* ordered GaSe0.25S0.75 in P3m1: GW (G₀W₀@PBE) calculated smallest direct gap 2.442 eV
* Br2Cl3F3 in Cm: PBE+D3(BJ) energy of formation -0.56 eV per atom
* Si2Bi2O in I4/mmm: GGA-PBE calculated band gap 0.00 eV
* Ba2ZrTaO6 in P4/mmm: GGA-PBEsol elastic constant C33 351.5 GPa, elastic constant C44 81.95 GPa, Poisson's ratio (Hill average) 0.262, longitudinal speed of sound in a polycrystal 6.403 km/s, transverse speed of sound in a polycrystal 3.635 km/s, elastic Debye temperature 498.4 K
* Hf4SeS3Te4, 2D sheet, in-plane ε_xx = ε_yy = +2%: r²SCAN calculated band gap 0.15 eV
* CoNiAl2 in P4/mmm: GGA-PBEsol lattice constant a 2.822 Å, lattice constant c 5.774 Å, density 6.195 g/cm³, mean distance to the nearest neighbour 2.457 Å, shortest distance from Ni to its first shell of neighbours 2.476 Å, longest distance from Ni to its first shell of neighbours 2.476 Å
* ordered In0.75Ga0.25P in P-43m: revPBE+D3(BJ) energy relative to the Amm2 order -8.058 meV/atom
* ordered Cs0.6Rb0.4Cl in P4/mmm: GGA-PBE volume 35.1 Å³ per atom
* Hg8S3Se3Te2 in P3m1: r2SCAN+D3(BJ)-ATM energy of formation -0.21 eV per atom
* Sr6CN2Se in P4/mmm, lattice fixed to that of Sr6CN2Te: GGA-PBEsol mean distance to the nearest neighbour 2.704 Å, mean distance from the Se site to its 12 nearest neighbours 3.686 Å
* PdPtTe2 in Pmmm, +1.5% uniaxial strain along [001]: GGA-PBEsol mean transverse strain -0.900 %
* In2GaAlS6 in R3: GGA-PBE calculated band gap 0.94 eV
* CdGeS3 in R3m: rev-vdW-DF2 (remark: doubtful: it relaxed to a cell whose proportions differ from the given one's by over 8%) volume 20.0 Å³ per atom
* ordered GaTe0.75S0.25 in P3m1, (0001) in-plane biaxial strain of -3%: PBE+D3 energy relative to the unstrained cell 15.03 meV/atom, mean in-plane stress, positive in tension -2.873 GPa
* Sn2AlTaO6 in P4/mmm: GGA-PBEsol calculated band gap 1.14 eV
* w-BN: GGA-PBE volume 6.0 Å³ per atom [expt.: BN (F-43m): volume = 5.91 Å³/atom (diffraction)]
* Na3SbS4 in I-43m: r²SCAN calculated smallest direct gap 2.421 eV
* PbMg2Se3 in P-3m1: PET-MAD-S 1.6 (machine-learned potential) lowest optical phonon at the zone centre (negative if imaginary) 57.31 cm⁻¹
* AlYO3 in P3m1, at 2 GPa: HSE06@PBE calculated smallest direct gap 4.949 eV
* MnFeBr4, 2D sheet, lattice fixed to that of MnFeCl4: GGA-PBEsol net moment 1.50 μB per atom
* SiO2 in Pna21, (001) in-plane biaxial strain of +1.5%: PBE+D3(BJ) calculated smallest direct gap 5.575 eV [expt.: unstrained SiO2 (P42/mnm): optical gap = 8.75 eV (single crystal, 290 K, optical absorption threshold)]
* IrRh in P4/mmm, -2.25% (001) biaxial strain, out-of-plane dimension fixed: PET-OMAD-S (machine-learned potential) (remark: without LO-TO splitting) top optical phonon 236 cm⁻¹
* Sn6C5Ge in P31m: HSE calculated smallest direct gap 0.867 eV
* ordered CdSe0.5Te0.5 in P3m1, +3% (0001) biaxial strain, out-of-plane dimension fixed: GGA-PBEsol energy relative to the unstrained cell 16.21 meV/atom, mean in-plane stress, positive in tension 2.756 GPa
* V5B2Si T2 phase, uniaxial strain ε = -2% along [001]: MACE-MPA-0 (machine-learned potential) volume 11.2 Å³ per atom [expt.: unstrained V5B2Si (I4/mcm): volume = 11.38 Å³/atom (diffraction)]
* BaSrZnAs2 in P3m1: GGA-PBE (remark: doubtful: it includes the strain energy of another functional's geometry) energy of formation -0.80 eV per atom
* Ta5MoC6 in C2/m: GGA-PBEsol energy of formation -0.55 eV per atom
* MgBeSe2 in R-3m: GGA-PBEsol elastic constant C33 165.5 GPa, elastic constant C44 48.68 GPa
* AlBN2 in P3m1, +1% biaxial strain in the (0001) plane: GGA-PBEsol mean electron mass 0.49 electron masses
* SnPtTe4, sheet: GGA-PBE mean distance to the nearest neighbour 2.755 Å, height between the outermost atoms 3.308 Å, lattice constant a 4.074 Å, lattice constant b 7.056 Å, mean distance from the Te site to its 3 nearest neighbours 2.833 Å
* Al5Sb4Bi in R3m: PET-OMat-S (machine-learned potential) (remark: without LO-TO splitting) top optical phonon 315 cm⁻¹
* Ga4PAs3 in Pc, +2% biaxial strain in the (010) plane: PBE0 calculated smallest direct gap 2.018 eV [expt.: Ga4PAs3 (alloy, F-43m): band gap = 1.72 eV (film, photoluminescence)]